Calculated properties

Tl$_{6}$TeO$_{12}$ (space group No. 148) by DFT-r2SCAN → average volume per atom 13.6 Å³/atom [observed: volume = 13.32 Å³/atom (diffraction)]
SrBiF6 (space group R-3m) by r2SCAN+rVV10 → average volume per atom 14.7 Å³/atom
zinc molybdate (space group No. 14) by DFT-r2SCAN → average volume per atom 13.9 Å³/atom [observed: ZnMoO4 (P-1): volume = 14.27 Å³/atom (diffraction)]
TlSc(SO4)2 (space group P-3m1) by DFT-r2SCAN → average volume per atom 15.9 Å³/atom
NaMgAs (space group No. 129) by DFT-r2SCAN → average volume per atom 22.9 Å³/atom [observed: volume = 23.26 Å³/atom (diffraction)]
BaCoIrO$_{6}$ (space group No. 149) by r2SCAN+U → average volume per atom 14.1 Å³/atom
Al4CON2 (space group I-42m) by DFT-r2SCAN → average volume per atom 10.8 Å³/atom
RbYS$_{2}$ (space group No. 166) by r2SCAN+rVV10 → average volume per atom 27.0 Å³/atom [observed: volume = 26.95 Å³/atom (302 K, diffraction)]
Ca5V3O12(O2) (space group P63/m) by DFT-r2SCAN → average volume per atom 13.2 Å³/atom
zirconyl sulfate (space group No. 62) by DFT-r2SCAN → average volume per atom 16.1 Å³/atom
BaAg$_{2}$SnSeS$_{3}$ (space group No. 1) by r2SCAN+rVV10 → average volume per atom 25.5 Å³/atom
AsSe$_{2}$ (space group No. 5) by r2SCAN+rVV10 → average volume per atom 26.5 Å³/atom
NaBS$_{2}$O$_{8}$ (space group No. 13) by DFT-r2SCAN → average volume per atom 12.7 Å³/atom
Ag$_{2}$GaBO$_{4}$ (space group No. 82) by DFT-r2SCAN → average volume per atom 11.2 Å³/atom
Cu2(PO4)F (space group C2/c) by DFT-r2SCAN → average volume per atom 10.8 Å³/atom [observed: volume = 10.70 Å³/atom (diffraction)]
Ba$_{2}$ZnSi$_{2}$O$_{7}$ (space group No. 15) by DFT-r2SCAN → average volume per atom 14.9 Å³/atom [observed: volume = 14.81 Å³/atom (293 K, diffraction)]
Bi$_{2}$CoO$_{3}$(SO$_{4}$) (space group No. 57) by r2SCAN+U+rVV10 → average volume per atom 13.6 Å³/atom [observed: volume = 13.82 Å³/atom (diffraction)]
BiTeSe (space group No. 12) by r2SCAN+rVV10 → average volume per atom 31.1 Å³/atom
LaSiO3F (space group P-62c) by DFT-r2SCAN → average volume per atom 13.1 Å³/atom [observed: volume = 13.15 Å³/atom (diffraction)]
Li$_{2}$PdH$_{2}$ (space group No. 139) by DFT-r2SCAN → average volume per atom 9.8 Å³/atom
Cr$_{3}$Ti$_{4}$(PO$_{4}$)$_{6}$ (space group No. 2) by r2SCAN+U → average volume per atom 11.6 Å³/atom
CsAc$_{3}$F$_{10}$ (space group No. 225) by DFT-r2SCAN → average volume per atom 18.8 Å³/atom
D022 niobium trialuminide (space group No. 139) by DFT-r2SCAN → average volume per atom 15.8 Å³/atom
ordered Mg$_{0.5}$Hg$_{0.5}$S (space group No. 160) by DFT-r2SCAN → average volume per atom 24.3 Å³/atom